Calculated properties

| crystal | symmetry | functional | remark | volume [Å³ per atom] | observed |
|---|---|---|---|---|---|
| BiSbTe2O7 | C2 | HSE06 | - | 17.3 | - |
| K₂PbSe₄Sn₂ | C2/m, no. 12 | HSE06 | - | 31.6 | - |
| CrCdO6I | P312 | HSE06 | not the ground state | 12.2 | - |
| MgO₄SiZn | Cm, no. 8 | r2SCAN | - | 11.1 | - |
| CrFe₄Ir₄ | I4/mmm, no. 139 | r2SCAN | doubtful | 13.4 | - |
| Ta₅W | P4/mmm, no. 123 | r2SCAN | - | 17.6 | - |
| As₂In₆NP₂Sb | Cm, no. 8 | r2SCAN | - | 26.1 | - |
| GaLiSTe | Cc, no. 9 | PET-OMat-S (machine-learned potential) | - | 25.2 | - |
| ordered AlAs₀.₅P₀.₅ | P4/mmm, no. 123 | r2SCAN | - | 17.1 | - |
| Sc3Ir2Sn | P4/mmm | PET-OMat-S (machine-learned potential) | - | 19.1 | - |
| CdMg₅Se₆ | C2/m, no. 12 | HSE06 | - | 20.8 | - |
| AgInSe2 | Pna21 | PBEsol | - | 27.3 | AgInSe2 (I-42d): volume 27.27 Å³/atom (diffraction) |